When rhombohedral Hg<sub>3</sub>S<sub>3</sub>O<sub>4</sub> [R3m] is calculated with rev-vdW-DF2, the volume is 23 Å3/atom. We ran r2SCAN on monoclinic TiCaGeO<sub>5</sub> [Cc] and found that its volume is 12 Å3/atom. We ran HSE06 on LuBi2O4Cl [P4/mmm] and found that its volume is 16 Å3/atom. As measured, it has a volume of 16.18 Å³/atom (diffraction). When monoclinic In<sub>3</sub>CsO<sub>5</sub> [P2/m] is calculated with r2SCAN, the volume is 16 Å3/atom.